Relaxed structures from a DFT study of Au on Y's site in YOF (R-3m)

They can include metastable forms and reference structures, such as a clean host or a free molecule. Learned potentials proposed many of the starting structures, and made any amorphous part.

A periodic cell (AuF22O22Y21), relaxed in r2SCAN with forces of up to 0.16 eV/Å left:
66
Lattice="7.5924 -6.5752 0 -7.5924 -2.1917 6.2998 -1.8981 -7.6711 -6.2998" pbc="T T T"
F -0.04 -8.763 -5.597
Y -1.925 -9.957 -4.627
Y 3.729 -13.111 -4.502
Y 1.888 -9.844 -4.532
O -0.011 -10.967 -3.972
O 3.784 -10.909 -4.011
O -1.868 -7.686 -3.972
O 1.896 -7.644 -4.01
O -3.976 -6.474 -2.355
O 0.012 -13.174 -2.274
O -5.728 -9.892 -2.313
O -1.944 -9.923 -2.288
O 5.682 -9.828 -2.298
O 0.021 -6.518 -2.304
O 1.883 -9.837 -2.244
Au -1.174 -8.097 -2.207
Y 0.049 -11.054 -1.708
Y 3.811 -11.005 -1.712
Y -3.868 -10.946 -1.703
Y -5.64 -7.682 -1.738
Y 1.995 -7.65 -1.73
Y 5.68 -7.645 -1.72
Y -0.069 -4.348 -1.711
F -1.89 -12.071 -0.687
F -5.726 -12.035 -0.652
F -7.593 -8.767 -0.667
F 3.821 -8.712 -0.658
F 1.895 -5.493 -0.692
F -0.036 -2.197 -0.666
F 1.852 -12.035 -0.625
F -3.956 -8.854 -0.622
F -0.068 -8.742 -0.623
F -1.905 -5.305 -0.607
F -1.914 -14.304 0.722
F -3.79 -10.986 0.696
F -0.035 -10.921 0.69
F 1.846 -7.693 0.658
F -5.725 -7.622 0.702
F 5.76 -7.624 0.728
F -3.861 -4.353 0.712
F 0.046 -4.381 0.698
F 3.777 -4.37 0.72
F -1.915 -7.649 0.843
Y -1.924 -12.032 1.745
Y 3.768 -8.782 1.735
Y -7.526 -8.694 1.653
Y -3.769 -8.728 1.685
Y -1.934 -5.505 1.715
Y 1.893 -5.502 1.746
Y -0.051 -8.734 1.777
Y -5.723 -5.442 1.763
O -1.917 -9.862 2.318
O 1.851 -9.839 2.315
O -7.611 -6.565 2.299
O 3.756 -6.618 2.255
O -3.849 -6.543 2.317
O -0.001 -6.545 2.331
O -1.903 -3.291 2.282
O -3.789 -8.744 4.002
O -0.026 -8.746 4.042
O -5.736 -5.457 4.044
O -1.931 -5.466 4.026
Y -3.822 -6.55 4.575
Y -0.035 -6.553 4.583
Y -5.718 -3.276 4.572
F -1.937 -7.645 5.624

A periodic cell (AuF22O22Y21, charge +2), relaxed in r2SCAN with forces of up to 0.15 eV/Å left:
66
Lattice="7.5924 -6.5752 0 -7.5924 -2.1917 6.2998 -1.8981 -7.6711 -6.2998" pbc="T T T"
F -0.043 -8.769 -5.527
Y 3.658 -13.07 -4.782
Y -1.95 -9.987 -4.599
Y 1.85 -9.818 -4.516
O -1.944 -7.658 -4.37
O -0.044 -10.982 -3.963
O 1.88 -7.575 -3.999
O 1.975 -14.158 -3.871
O 3.749 -11.061 -3.878
O -2.569 -7.339 -3.065
O 1.859 -9.773 -2.264
O 5.682 -9.765 -2.305
O -0.037 -13.198 -2.232
O -1.94 -9.911 -2.199
O -0.033 -6.518 -2.19
Au -1.268 -8.059 -1.847
Y 5.692 -7.612 -1.752
Y 0.055 -11.063 -1.727
Y -3.884 -10.959 -1.673
Y 3.821 -10.742 -1.656
Y -5.828 -7.819 -1.654
Y 1.985 -7.582 -1.73
Y -0.096 -4.337 -1.67
F 2.284 -12.271 -1.147
F -1.936 -12.019 -0.688
F 3.772 -8.698 -0.699
F 1.897 -5.471 -0.68
F -2.051 -5.302 -0.655
F -5.751 -12.028 -0.638
F -7.621 -8.797 -0.62
F -3.995 -8.775 -0.642
F 0.088 -8.818 -0.585
F -0.057 -2.17 -0.619
F 0.139 -11.12 0.568
F -1.94 -14.175 0.671
F 5.583 -7.657 0.669
F 1.943 -7.622 0.747
F -5.809 -7.523 0.675
F -0.009 -4.394 0.696
F -3.96 -4.296 0.707
F 3.739 -4.343 0.686
F -3.835 -11.02 0.765
F -1.893 -7.639 0.804
Y -1.922 -12.057 1.741
Y -7.53 -8.66 1.709
Y -3.745 -8.722 1.682
Y -1.954 -5.502 1.712
Y 3.764 -8.754 1.78
Y -0.022 -8.697 1.806
Y 1.884 -5.491 1.773
Y -5.731 -5.435 1.828
O -1.864 -9.872 2.248
O 1.822 -9.831 2.347
O -3.858 -6.541 2.295
O -0.015 -6.519 2.324
O -1.924 -3.286 2.312
O -7.637 -6.571 2.368
O -3.769 -8.725 3.977
O -1.965 -5.453 4.018
O -3.879 -2.247 4.004
O -0.039 -8.71 4.059
O -5.766 -5.458 4.054
Y -3.858 -6.528 4.546
Y -0.078 -6.516 4.577
Y -5.766 -3.297 4.61
F -1.962 -7.618 5.601

A periodic cell (AuF22O22Y21, charge +4), relaxed in r2SCAN with forces of up to 0.25 eV/Å left:
66
Lattice="7.5924 -6.5752 0 -7.5924 -2.1917 6.2998 -1.8981 -7.6711 -6.2998" pbc="T T T"
F -0.102 -8.719 -5.527
Y 3.573 -12.998 -4.88
Y 1.812 -9.796 -4.515
O -2.019 -7.601 -4.217
O -0.101 -10.972 -3.961
O 1.97 -14.125 -3.896
O 3.703 -11.013 -3.934
O 1.847 -7.594 -3.938
O -2.761 -7.23 -3.08
O 5.698 -9.871 -2.272
O -1.662 -9.557 -2.324
O -0.176 -6.867 -2.306
O -0.022 -13.154 -2.223
O -5.713 -9.857 -2.237
O 1.87 -9.816 -2.233
Y -3.879 -10.981 -1.657
Y 0.07 -10.994 -1.685
Y 3.802 -10.773 -1.675
Y -5.837 -7.746 -1.68
Y 1.954 -7.668 -1.657
Y 5.706 -7.655 -1.749
Y -0.033 -4.36 -1.721
Au -1.716 -7.78 -1.525
F 2.253 -12.233 -0.969
F -3.58 -8.563 -0.824
F -2.049 -5.779 -0.849
F 1.751 -5.527 -0.763
F -1.935 -11.874 -0.746
F -7.626 -8.763 -0.659
F 3.79 -8.744 -0.678
F -0.019 -2.215 -0.675
F -5.754 -12.008 -0.633
F -0.038 -8.736 -0.489
F -1.969 -14.162 0.638
F 0.128 -11.119 0.619
F -5.67 -7.696 0.64
F -0.145 -4.42 0.631
F 3.633 -4.347 0.625
F -3.867 -10.902 0.727
F 5.645 -7.64 0.661
F -3.711 -4.337 0.688
F 1.973 -7.621 0.76
F -1.888 -7.66 0.926
Y -7.534 -8.719 1.625
Y -0.048 -2.271 1.616
Y -1.906 -12.067 1.746
Y -3.763 -8.752 1.787
Y 0.017 -8.741 1.831
Y 3.822 -8.733 1.797
Y -5.684 -5.466 1.779
Y -1.934 -5.488 1.806
Y 1.846 -5.484 1.785
O -1.858 -9.921 2.292
O 1.927 -9.856 2.318
O -7.593 -6.66 2.346
O -3.846 -6.557 2.315
O -0.004 -6.534 2.344
O -1.837 -3.232 2.411
O -3.793 -8.77 4.017
O -5.767 -5.469 4.017
O -1.971 -5.443 4.049
O -0.009 -8.737 4.07
Y -3.879 -6.556 4.536
Y -0.053 -6.53 4.572
Y -5.727 -3.297 4.577
F -1.971 -7.628 5.541

A periodic cell (AuF22O22Y21, charge -2), relaxed in r2SCAN with forces of up to 0.11 eV/Å left:
66
Lattice="7.5924 -6.5752 0 -7.5924 -2.1917 6.2998 -1.8981 -7.6711 -6.2998" pbc="T T T"
F 0.14 -8.883 -5.67
Y 3.823 -13.224 -4.583
Y 1.943 -9.901 -4.566
O -1.889 -7.771 -4.564
Y -1.875 -9.934 -4.54
O 0.092 -10.989 -3.989
O 3.821 -11.033 -3.992
O 1.91 -7.695 -4.009
O -1.882 -10.035 -2.366
O 0.008 -13.182 -2.251
O -5.739 -9.911 -2.298
O 1.945 -9.89 -2.319
O 5.685 -9.82 -2.344
O -3.889 -6.61 -2.244
O 0.121 -6.596 -2.245
Au -1.883 -6.867 -2.109
Y 3.813 -10.975 -1.719
Y -3.754 -10.934 -1.739
Y -0.012 -10.934 -1.727
Y -5.692 -7.734 -1.691
Y 1.92 -7.736 -1.713
Y 5.694 -7.679 -1.73
Y -0.034 -4.386 -1.693
F -5.644 -12.118 -0.709
F -1.905 -12.06 -0.674
F 1.89 -12.064 -0.674
F 3.748 -8.853 -0.691
F -7.591 -8.811 -0.654
F 1.938 -5.492 -0.68
F -0.032 -2.217 -0.677
F -3.978 -8.902 -0.581
F 0.19 -8.897 -0.582
F -1.91 -4.824 -0.352
F 5.524 -7.74 0.618
F -1.869 -14.175 0.656
F -0.024 -11.052 0.725
F -3.775 -11.039 0.729
F -5.749 -7.65 0.721
F 1.95 -7.644 0.72
F 3.826 -4.436 0.691
F -1.916 -7.623 0.823
F -3.959 -4.403 0.794
F 0.165 -4.395 0.754
Y -1.898 -12.085 1.74
Y -7.603 -8.82 1.727
Y -3.782 -8.768 1.716
Y -0.04 -8.749 1.708
Y 3.765 -8.813 1.751
Y -5.743 -5.495 1.769
Y -1.916 -5.512 1.778
Y 1.94 -5.497 1.782
O -1.902 -9.863 2.276
O 1.82 -9.868 2.319
O -7.613 -6.626 2.346
O -3.842 -6.59 2.34
O 0.028 -6.574 2.318
O 3.819 -6.612 2.338
O -1.939 -3.31 2.286
O -3.781 -8.796 4.028
O -0.023 -8.765 4.03
O -5.722 -5.488 4.043
O -1.888 -5.51 4.03
Y -3.808 -6.594 4.584
Y 0.003 -6.576 4.585
Y -5.723 -3.303 4.581
F -1.893 -7.675 5.637

A periodic cell (AuF22O22Y21, charge -1, atomic moments summing to 0.9 μB), relaxed in r2SCAN with forces of up to 0.10 eV/Å left:
66
Lattice="7.5924 -6.5752 0 -7.5924 -2.1917 6.2998 -1.8981 -7.6711 -6.2998" pbc="T T T"
F 0.026 -8.799 -5.628
Y -1.923 -9.917 -4.601
Y 3.753 -13.124 -4.519
Y 1.897 -9.85 -4.546
O -1.902 -7.666 -4.227
O -0.007 -10.953 -3.977
O 3.801 -10.93 -4.021
O 1.896 -7.649 -4.012
O 0.01 -13.154 -2.266
O -1.96 -9.957 -2.291
O -5.732 -9.884 -2.318
O 1.912 -9.861 -2.3
O 5.685 -9.823 -2.301
O -3.942 -6.487 -2.346
O 0.057 -6.489 -2.279
Au -1.268 -8.039 -2.183
Y 0.031 -10.987 -1.712
Y 3.813 -11.002 -1.726
Y -3.855 -10.949 -1.718
Y -5.637 -7.667 -1.731
Y 1.937 -7.674 -1.727
Y 5.668 -7.65 -1.723
Y -0.054 -4.354 -1.704
F -5.701 -12.055 -0.682
F -1.91 -12.048 -0.697
F -7.595 -8.773 -0.663
F 3.777 -8.754 -0.683
F 1.911 -5.469 -0.676
F -0.031 -2.179 -0.661
F 1.858 -12.022 -0.637
F -3.974 -8.858 -0.61
F -1.904 -5.273 -0.59
F 0.192 -8.889 -0.517
F -1.894 -14.209 0.672
F -3.795 -10.988 0.701
F -0.048 -11.008 0.732
F 5.655 -7.686 0.678
F -5.735 -7.617 0.709
F 1.916 -7.625 0.711
F -3.87 -4.365 0.72
F 0.055 -4.368 0.71
F 3.782 -4.367 0.712
F -1.9 -7.657 0.814
Y -1.915 -12.04 1.741
Y 3.767 -8.772 1.73
Y -7.557 -8.718 1.688
Y -3.776 -8.737 1.692
Y -1.924 -5.505 1.714
Y -0.043 -8.734 1.759
Y -5.732 -5.454 1.761
Y 1.903 -5.484 1.759
O -1.917 -9.854 2.309
O 1.847 -9.844 2.306
O -7.615 -6.574 2.319
O -3.84 -6.553 2.313
O 3.777 -6.597 2.285
O 0.006 -6.545 2.321
O -1.916 -3.298 2.276
O -3.803 -8.753 4.009
O -0.027 -8.746 4.046
O -5.727 -5.453 4.037
O -1.924 -5.481 4.017
Y -3.822 -6.563 4.571
Y -0.02 -6.548 4.583
Y -5.719 -3.268 4.571
F -1.929 -7.651 5.63

A periodic cell (AuF22O22Y21, charge +1, atomic moments summing to 0.8 μB), relaxed in r2SCAN with forces of up to 0.27 eV/Å left:
66
Lattice="7.5924 -6.5752 0 -7.5924 -2.1917 6.2998 -1.8981 -7.6711 -6.2998" pbc="T T T"
F -0.06 -8.762 -5.575
Y 3.76 -13.155 -4.655
Y -1.932 -9.972 -4.623
Y 1.861 -9.846 -4.524
O -0.011 -10.971 -3.965
O -1.901 -7.687 -3.954
O 1.891 -7.641 -4.01
O 3.739 -11.017 -3.94
O -3.883 -6.46 -2.367
O 0.017 -13.18 -2.271
O -5.738 -9.884 -2.3
O -1.945 -9.928 -2.283
O 5.671 -9.821 -2.308
O 0.008 -6.518 -2.298
O 1.886 -9.818 -2.234
Au -1.17 -8.106 -2.204
Y 0.05 -11.054 -1.7
Y -3.871 -10.958 -1.697
Y -5.716 -7.734 -1.705
Y 1.994 -7.627 -1.731
Y 5.689 -7.637 -1.747
Y -0.063 -4.348 -1.709
Y 3.835 -10.866 -1.638
F -1.893 -12.069 -0.684
F 1.91 -12.061 -0.688
F -7.602 -8.772 -0.66
F 3.829 -8.699 -0.652
F 1.888 -5.486 -0.701
F -0.043 -2.199 -0.672
F -5.743 -12.03 -0.649
F -3.945 -8.825 -0.641
F -0.058 -8.74 -0.622
F -1.934 -5.29 -0.608
F -1.919 -14.295 0.713
F -3.804 -11.035 0.727
F -0.011 -10.95 0.677
F 1.884 -7.671 0.68
F -5.736 -7.622 0.696
F 5.753 -7.639 0.711
F 0.044 -4.383 0.696
F 3.779 -4.377 0.698
F -3.875 -4.331 0.719
F -1.913 -7.648 0.837
Y -1.915 -12.041 1.745
Y -7.529 -8.699 1.663
Y -3.764 -8.728 1.687
Y -1.932 -5.512 1.724
Y 1.895 -5.494 1.743
Y 3.766 -8.774 1.759
Y -0.044 -8.728 1.771
Y -5.727 -5.443 1.766
O -1.904 -9.876 2.294
O 1.855 -9.836 2.317
O -7.621 -6.567 2.302
O 3.818 -6.566 2.308
O -3.853 -6.541 2.303
O 0.006 -6.539 2.322
O -1.915 -3.293 2.292
O -3.781 -8.741 3.994
O -0.027 -8.739 4.036
O -5.743 -5.459 4.035
O -1.936 -5.469 4.03
Y -3.835 -6.544 4.559
Y -0.034 -6.548 4.564
Y -5.733 -3.284 4.575
F -1.932 -7.652 5.617

A periodic cell (AuF22O22Y21, charge +3, atomic moments summing to 0.9 μB), relaxed in r2SCAN with forces of up to 0.28 eV/Å left:
66
Lattice="7.5924 -6.5752 0 -7.5924 -2.1917 6.2998 -1.8981 -7.6711 -6.2998" pbc="T T T"
F -0.073 -8.753 -5.513
Y 3.652 -13.065 -4.798
Y 1.849 -9.816 -4.515
O -1.98 -7.63 -4.28
O 1.863 -7.579 -3.983
O 1.98 -14.158 -3.881
O 3.747 -11.064 -3.88
O -0.054 -10.968 -3.941
O -2.603 -7.311 -3.006
O 1.878 -9.785 -2.258
O 5.696 -9.774 -2.316
O -0.026 -13.208 -2.243
O -1.889 -9.864 -2.196
O -0.045 -6.587 -2.196
Au -1.318 -8.031 -1.773
Y 5.701 -7.618 -1.751
Y 0.104 -11.09 -1.705
Y -3.892 -10.966 -1.671
Y 3.839 -10.756 -1.659
Y -5.815 -7.82 -1.666
Y 2.018 -7.61 -1.709
Y -0.086 -4.333 -1.678
F 2.26 -12.254 -1.122
F -1.928 -11.995 -0.707
F -3.956 -8.766 -0.669
F 3.801 -8.706 -0.686
F 1.871 -5.481 -0.704
F -2.031 -5.345 -0.684
F -5.756 -12.02 -0.636
F -7.616 -8.805 -0.64
F 0.086 -8.827 -0.586
F -0.044 -2.18 -0.646
F 0.134 -11.115 0.599
F -1.932 -14.183 0.664
F 5.622 -7.655 0.669
F 1.945 -7.628 0.74
F -5.791 -7.539 0.673
F -0.009 -4.394 0.692
F -3.927 -4.313 0.713
F 3.718 -4.343 0.678
F -3.835 -11.013 0.761
F -1.889 -7.645 0.794
Y -1.916 -12.057 1.733
Y -7.536 -8.671 1.671
Y -3.756 -8.728 1.681
Y -1.947 -5.492 1.703
Y -0.05 -2.302 1.67
Y 3.781 -8.756 1.769
Y -0.017 -8.711 1.801
Y 1.875 -5.488 1.766
Y -5.718 -5.448 1.815
O -1.868 -9.87 2.251
O 1.836 -9.834 2.345
O -3.846 -6.547 2.3
O -0.02 -6.524 2.323
O -1.898 -3.27 2.33
O -7.631 -6.599 2.377
O -3.764 -8.735 3.973
O -5.758 -5.469 4.039
O -1.959 -5.446 4.009
O -3.865 -2.25 3.993
O -0.026 -8.719 4.051
Y -3.851 -6.538 4.55
Y -0.064 -6.524 4.576
Y -5.754 -3.298 4.605
F -1.958 -7.617 5.576

A periodic cell (AuF22O22Y21, charge -4), relaxed in r2SCAN with forces of up to 0.17 eV/Å left:
66
Lattice="7.5924 -6.5752 0 -7.5924 -2.1917 6.2998 -1.8981 -7.6711 -6.2998" pbc="T T T"
F 0.139 -8.776 -5.673
Y 2.005 -9.813 -4.581
Y 3.83 -13.161 -4.507
Y -1.877 -9.946 -4.542
O -1.887 -7.669 -4.436
O 0.178 -10.855 -4.087
O 3.869 -10.952 -3.989
O 1.941 -7.638 -4.02
O -1.883 -11.682 -2.98
O -5.723 -9.87 -2.329
O 1.951 -9.853 -2.347
O -3.905 -6.487 -2.296
O 0.139 -6.496 -2.313
O 0.123 -13.18 -2.206
O 5.692 -9.789 -2.245
Au -1.898 -8.681 -1.973
Y -3.711 -10.976 -1.824
Y -0.047 -10.961 -1.797
Y 3.802 -10.984 -1.702
Y -5.611 -7.679 -1.709
Y 1.862 -7.674 -1.73
Y 5.7 -7.606 -1.684
Y -0.045 -4.425 -1.708
F -5.626 -12.026 -0.711
F -7.575 -8.754 -0.661
F 3.727 -8.777 -0.671
F 1.844 -11.954 -0.629
F 1.923 -5.406 -0.625
F -0.023 -2.13 -0.613
F -1.887 -11.977 -0.538
F -4.156 -8.905 -0.456
F 0.379 -8.922 -0.482
F -1.912 -5.253 -0.548
F -1.858 -14.123 0.648
F 5.536 -7.629 0.622
F -3.731 -10.981 0.743
F 1.93 -7.515 0.734
F -3.899 -4.373 0.737
F 0.062 -4.364 0.65
F 3.864 -4.36 0.689
F -0.041 -10.981 0.794
F -5.78 -7.539 0.759
F -1.913 -7.6 0.868
Y -0.046 -8.723 1.742
Y 3.713 -8.696 1.72
Y -1.888 -12.015 1.791
Y -7.614 -8.769 1.777
Y -3.78 -8.695 1.754
Y -5.737 -5.434 1.775
Y -1.842 -5.406 1.788
Y 1.859 -5.379 1.847
O -2.047 -3.187 2.174
O -1.915 -9.814 2.346
O 1.834 -9.813 2.314
O 0.026 -6.582 2.308
O -3.85 -6.524 2.342
O 3.786 -6.539 2.315
O -7.632 -6.544 2.35
O -0.009 -8.702 4.049
O -2 -5.523 4.044
O -3.803 -8.739 4.063
O -5.739 -5.421 4.06
Y 0.008 -6.393 4.549
Y -3.847 -6.557 4.609
Y -5.706 -3.214 4.594
F -1.874 -7.615 5.625

A periodic cell (AuF22O22Y21, charge -3, atomic moments summing to 0.7 μB), relaxed in r2SCAN with forces of up to 0.12 eV/Å left:
66
Lattice="7.5924 -6.5752 0 -7.5924 -2.1917 6.2998 -1.8981 -7.6711 -6.2998" pbc="T T T"
F 0.13 -8.908 -5.676
Y 1.956 -9.915 -4.571
Y 3.829 -13.21 -4.517
Y -1.87 -9.934 -4.544
O -1.878 -7.78 -4.535
O 1.953 -7.749 -4.056
O 0.095 -10.996 -3.988
O 3.854 -10.978 -4.025
O -1.883 -10.056 -2.369
O 5.694 -9.786 -2.362
O -0.013 -13.188 -2.254
O 3.406 -13.033 -2.333
O 1.957 -9.909 -2.317
O 0.429 -6.423 -2.344
Au -1.88 -6.951 -2.051
Y 3.845 -10.993 -1.739
Y -3.756 -10.934 -1.741
Y 0.004 -10.937 -1.731
Y -5.743 -7.742 -1.694
Y 1.959 -7.744 -1.723
Y 5.701 -7.671 -1.726
Y -0.057 -4.4 -1.716
F -5.64 -12.137 -0.702
F -1.891 -12.074 -0.684
F 3.779 -8.851 -0.677
F -0.033 -2.205 -0.676
F 1.784 -12.039 -0.572
F -3.978 -8.866 -0.612
F 0.172 -8.866 -0.631
F -7.616 -8.829 -0.649
F 2.038 -5.464 -0.572
F -1.905 -4.735 -0.328
F 5.551 -7.741 0.632
F -1.875 -14.186 0.653
F -3.755 -11.016 0.671
F -0.066 -10.964 0.731
F -5.755 -7.67 0.735
F 1.916 -7.68 0.7
F 3.884 -4.429 0.74
F -1.92 -7.619 0.829
F -3.963 -4.421 0.789
F 0.172 -4.398 0.754
Y -1.898 -12.059 1.723
Y -3.793 -8.766 1.703
Y 3.763 -8.828 1.74
Y -0.047 -8.748 1.691
Y -7.603 -8.8 1.785
Y -5.754 -5.491 1.768
Y -1.916 -5.513 1.77
Y 1.945 -5.506 1.774
O 1.815 -9.871 2.318
O -1.918 -9.837 2.277
O 3.775 -6.678 2.301
O -7.631 -6.567 2.293
O -3.846 -6.586 2.343
O 0.023 -6.574 2.314
O -1.939 -3.315 2.285
O -3.771 -8.793 4.021
O -0.02 -8.767 4.017
O -1.89 -5.508 4.025
O -3.844 -2.27 4.005
O -5.722 -5.491 4.053
Y -3.814 -6.601 4.589
Y -0.009 -6.582 4.59
Y -5.729 -3.314 4.587
F -1.894 -7.678 5.631

A periodic cell (AuF22O22Y21, charge +4), relaxed in r2SCAN with forces of up to 0.15 eV/Å left:
66
Lattice="7.5924 -6.5752 0 -7.5924 -2.1917 6.2998 -1.8981 -7.6711 -6.2998" pbc="T T T"
F -0.093 -8.694 -5.499
Y 3.712 -13.162 -4.584
Y -1.921 -9.9 -4.554
Y 1.827 -9.96 -4.466
O 1.892 -14.222 -3.925
O 3.744 -11.09 -3.878
O -0.106 -10.958 -3.885
O 1.799 -7.568 -3.896
O -1.759 -7.582 -3.682
O 1.106 -6.591 -2.99
O -5.743 -9.896 -2.261
O -0.049 -13.151 -2.22
O 1.947 -9.871 -2.198
O 5.678 -9.821 -2.233
O -2.068 -9.617 -2.164
O -3.648 -6.879 -2.182
O 3.843 -6.626 -2.217
Y 3.854 -10.952 -1.662
Y -5.752 -7.763 -1.653
Au -1.939 -7.719 -1.73
Y 5.741 -7.643 -1.693
Y 0.061 -4.227 -1.719
Y -3.927 -10.977 -1.569
Y 0.049 -11.013 -1.641
Y 2.129 -7.764 -1.461
F -1.587 -5.746 -1.229
F -0.087 -8.437 -1.042
F 1.992 -12.108 -0.76
F -7.617 -8.772 -0.713
F -5.761 -12.045 -0.555
F -1.95 -11.915 -0.633
F 1.743 -5.549 -0.639
F 0.033 -2.199 -0.644
F -4.112 -8.968 -0.467
F 3.916 -8.808 -0.533
F -2.037 -7.694 0.38
F 0.084 -10.839 0.628
F -1.97 -14.265 0.703
F -5.778 -7.6 0.734
F -3.623 -4.485 0.659
F -0.133 -4.373 0.68
F 1.901 -7.726 0.781
F 5.824 -7.625 0.817
F 3.703 -4.396 0.759
F -3.95 -11.011 0.99
Y -7.66 -8.597 1.516
Y -1.969 -12.017 1.798
Y 0.043 -8.796 1.817
Y 3.836 -8.792 1.837
Y -3.763 -8.731 1.777
Y -5.665 -5.487 1.756
Y 1.838 -5.501 1.805
Y -1.903 -5.456 1.874
O 1.944 -9.899 2.311
O -1.874 -9.817 2.292
O -3.766 -6.602 2.339
O -0.059 -6.601 2.309
O -7.673 -6.507 2.322
O -1.845 -3.282 2.457
O 0.019 -8.764 4.039
O -5.662 -5.48 4.02
O -1.948 -5.487 4.106
Y -3.822 -6.617 4.616
Y -0.055 -6.571 4.589
Y -5.694 -3.305 4.597
F -1.936 -7.684 5.694

A periodic cell (AuF22O22Y21, charge +4), relaxed in r2SCAN with forces of up to 0.20 eV/Å left:
66
Lattice="7.5924 -6.5752 0 -7.5924 -2.1917 6.2998 -1.8981 -7.6711 -6.2998" pbc="T T T"
F -0.004 -8.9 -5.636
Y 3.825 -13.11 -4.665
Y -1.875 -9.958 -4.556
Y 1.894 -9.917 -4.519
O 3.816 -11.009 -4.014
O 2.041 -14.139 -3.927
O -1.862 -7.769 -3.923
O 1.828 -7.668 -3.94
O 0.002 -10.942 -3.844
O -0.347 -5.483 -3.161
O 5.854 -9.764 -2.471
O 0.036 -13.188 -2.256
O 2.035 -9.892 -2.29
O -1.89 -9.777 -2.15
O -3.462 -6.543 -2.248
O -0.324 -6.471 -2.194
Au -1.966 -7.837 -1.965
Y -3.901 -11.004 -1.686
Y 3.985 -10.878 -1.736
Y 2.059 -7.753 -1.667
Y -5.669 -7.697 -1.736
Y 0.156 -11.02 -1.636
Y 0.039 -4.15 -1.445
F 1.803 -5.519 -0.853
F 2.099 -12.096 -0.781
F -7.515 -8.853 -0.781
F -1.916 -11.984 -0.74
F 3.935 -8.75 -0.735
F 0.295 -8.951 -0.585
F 0.015 -2.096 -0.643
F -4.171 -8.86 -0.533
F -1.809 -5.083 -0.54
F -1.941 -7.751 0.114
F 3.731 -4.388 0.649
F -1.697 -14.206 0.73
F -3.872 -11.021 0.727
F 5.774 -7.626 0.698
F 2.076 -7.55 0.69
F -3.74 -4.281 0.713
F 0.184 -4.336 0.784
F 0.055 -11.457 0.851
F -6.004 -7.477 0.891
Y -7.519 -9.024 1.412
Y -2.027 -11.947 1.627
Y -5.46 -5.364 1.619
Y -3.824 -8.753 1.71
Y 0.043 -8.714 1.672
Y 3.883 -8.696 1.707
Y -1.848 -5.44 1.727
Y 1.96 -5.483 1.794
O -1.891 -9.758 2.146
O 1.921 -9.798 2.18
O -3.692 -6.596 2.205
O -0.001 -6.57 2.234
O -1.813 -3.273 2.347
O -5.767 -5.498 3.827
O -3.796 -2.197 3.908
O -3.759 -8.765 3.99
O 0.029 -8.732 3.955
O -1.917 -5.481 4.008
Y -5.68 -3.278 4.415
Y -1.837 -9.778 4.491
Y -3.81 -6.583 4.518
Y -0.006 -6.546 4.526
F -3.865 -4.396 5.541
F -1.841 -7.615 5.631

A periodic cell (AuF22O22Y21, charge +4, atomic moments summing to 1.8 μB), relaxed in r2SCAN with forces of up to 0.45 eV/Å left:
66
Lattice="7.5924 -6.5752 0 -7.5924 -2.1917 6.2998 -1.8981 -7.6711 -6.2998" pbc="T T T"
F 0.026 -8.674 -5.447
Y 3.704 -13.165 -4.573
Y 1.851 -10.039 -4.517
Y -1.888 -9.861 -4.531
O 3.778 -11.052 -3.972
O 1.891 -14.208 -3.911
O -0.085 -10.962 -3.883
O -1.884 -7.578 -3.77
O 1.596 -7.472 -3.647
O 0.606 -6.989 -2.813
O -5.728 -9.878 -2.262
O 1.99 -9.859 -2.274
O 5.697 -9.771 -2.255
O -0.066 -13.134 -2.199
O -1.923 -9.649 -2.159
O -3.827 -6.633 -2.22
Au -1.939 -7.733 -1.803
Y 3.875 -10.961 -1.71
Y -5.752 -7.718 -1.666
Y 5.742 -7.61 -1.728
Y 0.036 -4.197 -1.676
Y -3.881 -10.953 -1.621
Y 0.057 -10.948 -1.61
Y 2.147 -7.821 -1.36
F -1.612 -5.724 -1.283
F 1.936 -12.049 -0.666
F -7.629 -8.775 -0.719
F 1.71 -5.59 -0.748
F -5.703 -12.051 -0.587
F -2.011 -11.882 -0.602
F 0.24 -8.817 -0.563
F 0.07 -2.156 -0.619
F -4.057 -8.928 -0.528
F 3.938 -8.795 -0.531
F -1.965 -7.724 0.31
F -1.986 -14.232 0.634
F -3.583 -4.465 0.62
F -0.097 -4.357 0.68
F 3.668 -4.42 0.716
F 0.01 -11.053 0.756
F -5.772 -7.694 0.786
F 5.81 -7.623 0.787
F 2.017 -7.638 0.853
F -4.045 -10.878 1.101
Y -7.767 -8.579 1.471
Y -3.658 -8.677 1.693
Y -5.669 -5.499 1.747
Y -1.949 -11.995 1.787
Y 0.075 -8.8 1.754
Y 3.871 -8.769 1.839
Y 1.841 -5.489 1.84
Y -1.881 -5.428 1.836
O 1.971 -9.907 2.27
O -1.85 -9.78 2.267
O -3.744 -6.58 2.298
O -0.056 -6.604 2.282
O -7.658 -6.612 2.385
O -1.816 -3.258 2.439
O -3.813 -8.829 3.996
O 0.037 -8.767 4.029
O -5.665 -5.474 4.015
O -1.945 -5.472 4.062
Y -3.819 -6.608 4.573
Y -0.064 -6.572 4.551
Y -5.673 -3.292 4.562
F -1.972 -7.684 5.643
